1. alpha-CuP2O4H4: AK13 largest spin moment on one atom 0.710 μB
2. rock salt neodymium monophosphide: PBEsol+SOC (remark: doubtful) largest spin moment on one atom 2.803 μB, largest orbital moment on one atom, in size 2.108 μB; vs experiment: ordered moment = 1.8 μB (cubic, for Nd, 4.2 K)
3. vanadium(IV) selenide in P-6m2, ultrathin sheet, 4L: SCAN+rVV10 largest spin moment on one atom 1.148 μB
4. MgCoO3 in R-3, (0001) surface plane, 13.5 Å thick layer: DFT-r2SCAN largest spin moment on one atom 0.748 μB
5. cupric hexafluorosilicate in P-1: WC largest spin moment on one atom 0.765 μB
6. BaMo2F8 in Immm, (010) surface, 8.3 Å film: DFT-HSE06 (remark: not the ground state) largest spin moment on one atom 1.934 μB
7. Ga3NPAs in P3m1, point defect Vac_{Ga}[0] (site 4 of 6), 36-site supercell: r²SCAN+D3(BJ) largest spin moment on one atom 0.799 μB
8. Cs3IrO4 in I4/mmm: optB88-vdW largest spin moment on one atom 0.933 μB
9. Li3UO4 in I4/mmm, (1 0 0) surface plane, 4.4 Å thick layer: DFT-r2SCAN largest spin moment on one atom 1.090 μB
10. RbScCr2O8 in C2/m, neutral Cr interstitial, 36-atom cell: DFT-r2SCAN (remark: doubtful) largest spin moment on one atom 2.630 μB
11. FeAg2CuO4 in P2/m: PBEsol+U (remark: doubtful) largest spin moment on one atom 3.548 μB
12. rhombohedral chromium trichloride: DFT (LDA) largest spin moment on one atom 2.694 μB; vs experiment: ordered moment = 2.86 μB (single crystal, for Cr, 5.5 K, single-crystal neutron diffraction)
13. MgPt3O8 in R-3m, point defect Pt_{Mg}[0], 48-site supercell: r²SCAN+D3(BJ) largest spin moment on one atom 0.094 μB
14. HfV2O6 in C2/m, (1 1 0) surface plane, 12.9 Å thick layer: r²SCAN+D3(BJ) largest spin moment on one atom 0.801 μB
15. Mn2SbVO6 in P21/c, (0 1 0) surface plane, 5.4 Å thick layer: DFT-PBEsol (remark: not the ground state) largest spin moment on one atom 4.033 μB
16. tetragonal SrCuO2, point defect Mo_{Sr}, 1 in every 8 substituted: DFT-PBEsol (remark: doubtful: differences from other cells or methods may come from unequal k-meshes, smearings or other settings) largest spin moment on one atom 1.047 μB
17. calcium pyroselenite in C2/c, point defect Cu_{i}[0], 32-site supercell: r²SCAN+D3(BJ)-ATM (remark: doubtful: differences from other cells or methods may come from unequal k-meshes, smearings or other settings) largest spin moment on one atom 0.175 μB
18. CsMoO3 in P21/m, (0 0 1) surface plane, 14.2 Å thick layer: DFT-PBEsol largest spin moment on one atom 0.862 μB
19. ScHfRuCo in P4mm: DFT-r2SCAN (remark: doubtful) largest spin moment on one atom 1.167 μB
20. Gd2SnS5 in Pbam: TM largest spin moment on one atom 6.751 μB
21. YTiF6 in Fm-3m, (0 0 1) surface plane, 4.1 Å thick layer: DFT-r2SCAN largest spin moment on one atom 0.736 μB
22. manganese(II) selenide in P4/nmm: HSEsol largest spin moment on one atom 4.280 μB
23. Mn2CoAl in F-43m: MS0 (remark: doubtful: the run may have ended in a false, metastable or unconverged electronic or spin state) largest spin moment on one atom 3.554 μB
24. CrZn4, (110)-oriented slab, film thickness ~13 Å, {210}-oriented with respect to the parent cubic axes, Cd in place of the outermost Zn: DFT-r2SCAN (remark: doubtful: the result may have an error that comes from the set-up or the analysis) largest spin moment on one atom 3.705 μB